Calculated properties

[DFT-HSE06] SnHfSiGeO7 [P1, triclinic], -2.4% strain applied along the [001] axis: theoretical Eg^dir = 4.186 eV
[DFT-r2SCAN] Cd3HgZn2Te6 [P3m1, trigonal]: theoretical VBM–CBM gap = 0.68 eV
[DFT-HSE06] SrCaMgPAs [Cmc21, orthorhombic], pressure: 1 GPa: lowest optical phonon frequency at Γ (imaginary shown as negative) = 83.28 cm^-1
[vdW-DF] BaSr2MgO [P4/mmm, tetragonal]: aggregate shear-wave velocity VS = 2.336 km s⁻¹, Debye characteristic temperature from elastic data = 242.8 K
[r2SCAN+D3(BJ)] Fr2RhF5 [P4/mmm, tetragonal], -3% (001) biaxial strain, out-of-plane dimension fixed: theoretical VBM–CBM gap = 0.61 eV
[DFT-r2SCAN] 3R-copper aluminum oxide, +1.5% (10-10) biaxial strain, out-of-plane dimension fixed: theoretical Eg^dir = 2.890 eV
[DFT (LDA)] ZrPd6Pt2 [Immm, orthorhombic] (remark: doubtful: it includes the strain energy of another functional's geometry): ΔHf = -0.45 eV per atom
[MACE-MPA-0 (machine-learned potential)] AgZr2Sn [I4/mmm, tetragonal]: lowest optical phonon frequency at Γ (imaginary shown as negative) = 101.3 cm^-1
[DFT-HSE06] Zr4N3 [R-3m, rhombohedral]: mean atomic volume = 13.7 Å³ per atom
[r2SCAN+D3(BJ)-ATM] K3Ca2F7 [I4/mmm, tetragonal]: effective mass of electrons = 0.59 m_0
[DFT-r2SCAN] InCu2Sn4 [R-3m, rhombohedral], +2% biaxial strain parallel to (11-20): mean atomic volume = 23.4 Å³ per atom
[DFT-PBEsol] In3Ga2P2Sb3 [C2], +1.6% biaxial strain in the (010) plane, other dimensions held: strain energy = 5.183 meV/atom, mean in-plane stress (negative in compression) = 1.759 GPa
[MACE-MPA-0 (machine-learned potential)] Nb4InAlC2 [P-6m2]: ΔHf = -0.50 eV per atom
[DFT-r2SCAN] SrNiGe3 [I4mm, tetragonal]: lowest optical phonon frequency at Γ (imaginary shown as negative) = 111.8 cm^-1
[PET-OMAD-S+D3(BJ) (machine-learned potential)] RuIn3 [P42/mnm], +2% biaxial strain in the (110) plane: mean atomic volume = 21.9 Å³ per atom
[DFT-r2SCAN] Ag2HgGeTe4 [I-4, tetragonal], -0.75% biaxial strain parallel to (001): out-of-plane strain normal to (001) = 1.056 %
[DFT-PBEsol] In2Al2PAs3 [P3m1, trigonal], +1.2% biaxial strain parallel to (10-10) (remark: without LO-TO splitting): highest optical phonon frequency at Γ = 409 cm^-1
[MS-B86bl] HfFeIrZn [F-43m], on the lattice of TiFeIrZn: net spin moment = 0.15 μB per atom
[DFT (LDA)] Ti4S7O [P1, triclinic] (remark: doubtful: it includes the strain energy of another functional's geometry): ΔHf = -1.51 eV per atom
[DFT-r2SCAN] Mg3Cd3Zn2O8 [P4mm, tetragonal]: effective mass of electrons = 0.29 m_0
[PBEsol+DMFT] Ti4GaGeN2 [P-6m2, hexagonal]: largest long-lived d-shell local moment in the paramagnetic state = 0.110 Bohr magnetons, max. instantaneous d moment = 1.561 Bohr magnetons, QP mass enhancement = 1.171
[DFT-HSE06] Y2Se2Te [Immm, orthorhombic], keeping the Sc2Se2Te lattice: theoretical Eg^dir = 2.051 eV
[DFT-PBEsol] omega-phase titanium: near-Fermi-level density of states (DOS, window half-width ≈ 0.2 eV) = 0.999 states/eV per atom, average electron speed at the Fermi level = 2.285 10⁵ m/s, Drude ħω_p (rms average over x, y and z) = 3.273 eV, Drude ħω_p (ab-plane component) = 3.257 eV, Drude plasma energy ħω_p along the c axis = 3.305 eV, (ρλ)_avg over directions = 13.81 10⁻¹⁶ Ω m²; vs lab value: Ti (P63/mmc): plasma energy = 2.52 eV (Drude fit by eye to infrared optical constants)
[DFT (LDA)] ScCo3C [Pm-3m, cubic], keeping the ScRh3C lattice: net spin moment = 0.00 μB per atom
[DFT-HSE06] Cs2Rb2OIBr [I4mm, tetragonal]: theoretical Eg^dir = 2.194 eV
[DFT-PBEsol] HfCuNiAl [F-43m]: Debye characteristic temperature from elastic data = 331.2 K
[DFT-HSE06] NaAuF2 [P63/mmc, hexagonal], keeping the NaAgF2 lattice: onset of the high-absorption region (α ≥ 10/μm) = 3.711 eV, R at 589 nm = 10.38 %, RI at 589 nm = 1.950, Im(ñ) at 589 nm = 0.027, RI at 193 nm = 1.598, Im(ñ) at 193 nm = 0.663
[MN15-L] La2Rh3Zn [R-3m, rhombohedral]: near-Fermi-level density of states (DOS, window half-width ≈ 0.2 eV) = 0.429 states/eV per atom
[WC] CoPdB2 [Amm2, orthorhombic]: near-Fermi-level density of states (DOS, window half-width ≈ 0.2 eV) = 0.519 states/eV per atom, average electron speed at the Fermi level = 3.403 10⁵ m/s
[r2SCAN+SOC] CaMg2Cu3 [P4/mmm, tetragonal]: mean atomic volume = 17.4 Å³ per atom
[DFT-HSE06] FeSn2 (iron distannide) [Fmmm, orthorhombic]: net spin moment = 0.00 μB per atom
[PET-OMat-S (machine-learned potential)] rutile hafnium oxide [P42/mnm, tetragonal], +2% biaxial strain parallel to (001): κl,avg (300 K) = 17.08 W/(m·K), lattice thermal conductivity perpendicular to the c axis at 300 K = 13.55 W/(m·K), c-axis component of the lattice thermal conductivity tensor at 300 K = 24.13 W/(m·K), direction-averaged lattice contribution to the thermal conductivity at 300 K with every element isotopically pure = 17.16 W/(m·K); vs lab value: unstrained HfO2 (monoclinic, P21/c): thermal conductivity = 1.67 W/(m K) (311 K), thermal conductivity = 1.14 W/(m K); unstrained HfO2 (phase not stated): thermal conductivity = 1.7 W/(m K) (298 K, typical insulator ceramic, specific gravity 9.0)